Benchmark for HoAl3 (R-3m)

Volume. Calculations give 18.98 Å³/atom with r2SCAN and 19.29 Å³/atom with PBE. Measurements give 18.98 Å³/atom (diffraction).